Computed values

With r2SCAN+D3(BJ), we obtain for PoCl (C2/m) (+0.75% biaxial strain in the (001) plane) a first-shell Po bond distance (max.) of 3.691 Å and a lattice strain perpendicular to the (001) planes of -0.418 %.
Calculations on orthorhombic ordered CaHf0.5Zr1.5Ir2 (C222) with LDA yield a calculated energy gap of 0.00 eV.
With PBEsol, we obtain for Ga6N2P2BiSb (P1) a mass per unit volume of 6.036 g/cc, an avg. NN distance rNN of 2.159 Å, an a-axis length of 6.577 Å, a cell parameter along the b axis of 6.579 Å, a c-axis lattice parameter of 6.589 Å and an average nearest-neighbor distance around Sb (CN = 4) of 2.632 Å.
With PBEsol, we obtain for rhombohedral Y2PtTe (R-3m) an elastic stiffness constant C13 of 58.25 GPa, an elastic stiffness constant C33 of 117.5 GPa, an elastic stiffness constant C44 of 38.04 GPa, a ħω_p (directional average) of 3.159 eV, a free-carrier plasma energy in the ab plane of 2.921 eV and an unscreened plasma frequency along c of 3.589 eV.
With PBEsol, we obtain for AuPd3In2 (Amm2) a polycrystalline longitudinal elastic wave velocity vl of 3.997 km s⁻¹, a vt (polycrystal) of 1.673 km s⁻¹ and a Debye temperature from elastic wave velocities of 220.7 K.
Calculations on hexagonal YAgP (P-6m2) with PBEsol (remark: without LO-TO splitting) yield a top zone-centre optical mode of 318 cm-1.
Calculations on tetragonal ordered Sc0.25Ga0.5Al0.25N (P-4m2) (-3% equibiaxial strain in (110)) with optB88-vdW yield a mean atomic volume of 11.8 Å3/atom.
With CHGNet 0.3.0 (machine-learned potential), we obtain for W2NiAl3 (R-3m) (-1.5% uniaxial strain along [0001]) a wavenumber of the lowest-lying optical phonon at the Brillouin zone centre (negative if imaginary) of -84.05 cm-1.
Calculations on tetragonal Al3N2Sb (I-4m2) with HSE06 (remark: without LO-TO splitting) yield a top zone-centre optical mode of 732 cm-1.
Calculations on AlPt2In (Cmcm) (on the lattice of MgPt2In) with PBEsol yield a DOS within ~0.2 eV of EF of 0.375 states/eV per atom.
With PET-OMAD-S (machine-learned potential), we obtain for W4GaC2As (P-6m2) a wavenumber of the lowest-lying optical phonon at the Brillouin zone centre (negative if imaginary) of 52.39 cm-1.
Calculations on RbHgScF6 (P312) with HSE06 yield a calculated energy gap of 5.41 eV.
Calculations on MgAs4O8 (P-1) with PBEsol+D3(BJ) (remark: doubtful: it includes the strain energy of another functional's geometry) yield a heat of formation of -1.36 eV per atom.
With r2SCAN, we obtain for tetragonal AgInSn2 (P4/mmm) a mean atomic volume of 24.3 Å3/atom.
With HSE06, we obtain for monoclinic Mg3Zr2TiN6 (C2/m) an average nearest-neighbor distance around Ti (CN = 6) of 2.115 Å and an average nearest-neighbor distance around Zr (CN = 6) of 2.193 Å.
With PBEsol, we obtain for tetragonal ordered In0.2Al0.8Sb (I-4m2) ((001)-plane biaxial strain: -2.4%, cell clamped out of plane) (remark: doubtful) an ε∞ (isotropic average) of 12.26 and a direction-averaged n(0) of 3.502.
Calculations on PtNiCu2 (I4/mmm) with HSE06 yield a calculated energy gap of 0.00 eV.
With r2SCAN, we obtain for CoSi (C2/m) (remark: without LO-TO splitting) a top zone-centre optical mode of 443 cm-1. As measured, CoSi (B20 cubic, P213) has a highest zone-centre phonon of 423.4 cm⁻¹ (single crystal, 40 K, inelastic neutron scattering).
Calculations on tetragonal SrLaPd2 (P4/mmm) with r2SCAN yield an intrinsic resistivity at 300 K of 18.4 μΩ-cm.
Calculations on cubic Ti4BN3 (Pm-3m) with r2SCAN yield a mass per unit volume of 5.140 g/cc, an avg. NN distance rNN of 2.145 Å, an a-axis length of 4.289 Å and a mean bond length between the Ti site and its 6 nearest neighbours of 2.145 Å.
With PBEsol, we obtain for tetragonal Na2Bi2O2SSe (P4mm) (uniaxially strained by +1.5% along [001], zero transverse strain) a strain energy per atom of 1.175 meV atom⁻¹ and a uniaxial stress (tension positive) of 1.324 GPa.
Calculations on orthorhombic CoPdCu (Imm2) with HSE06 (remark: doubtful: it relaxed to a cell whose proportions differ from the given one's by over 8%) yield a wavenumber of the lowest-lying optical phonon at the Brillouin zone centre (negative if imaginary) of 100.5 cm-1.
Calculations on orthorhombic ZnCd2S2Se (Imm2) with PBEsol yield a wavenumber of the lowest-lying optical phonon at the Brillouin zone centre (negative if imaginary) of 47.60 cm-1.
With HISS, we obtain for tetragonal InGe (P4/mmm) a wavenumber of the lowest-lying optical phonon at the Brillouin zone centre (negative if imaginary) of 67.94 cm-1.
Calculations on monoclinic Pb4CdTe2Se3 (Cm) with GFN1-xTB (tight binding) yield a max. Γ phonon freq. (computed cell) of 168.2 cm-1.
With r2SCAN+D3(BJ), we obtain for wurtzite BeO (P63mc) (-1% biaxial strain in the (10-10) plane) a mean atomic volume of 6.7 Å3/atom. In the lab, unstrained BeO (P63mc) shows a volume of 6.90 Å³/atom (diffraction).
Calculations on triclinic In4AlGaP2Sb4 (P1) with HSE06 yield a calculated energy gap of 0.77 eV.
With PBEsol, we obtain for Cd3Hg2S4Te (R3m) an elastic stiffness constant C44 of 12.76 GPa, a Poisson's ratio from the Hill-averaged bulk and shear moduli of 0.375, a polycrystalline longitudinal elastic wave velocity vl of 3.490 km s⁻¹, a vt (polycrystal) of 1.562 km s⁻¹ and a Debye temperature from elastic wave velocities of 175.7 K.
With PET-OMAD-S (machine-learned potential), we obtain for tetragonal BeTlAlSe4 (I-4) an elastic stiffness constant C44 of 33.35 GPa, a Poisson's ratio from the Hill-averaged bulk and shear moduli of 0.266, a polycrystalline longitudinal elastic wave velocity vl of 3.647 km s⁻¹, a vt (polycrystal) of 2.058 km s⁻¹ and a Debye temperature from elastic wave velocities of 235.8 K.
With r2SCAN, we obtain for orthorhombic Ba4P2O (Cmce) ((001)-plane biaxial strain: +1%, cell clamped out of plane) a wavenumber of the lowest-lying optical phonon at the Brillouin zone centre (negative if imaginary) of -35.42 cm-1.
Calculations on monoclinic TlTeO3F (P21/m) with LDA (remark: doubtful: it includes the strain energy of another functional's geometry) yield a heat of formation of -1.25 eV per atom.
Calculations on tetragonal Ti3Nb3W2Al4 (I4/mmm) with HSE06 yield a mean atomic volume of 16.3 Å3/atom.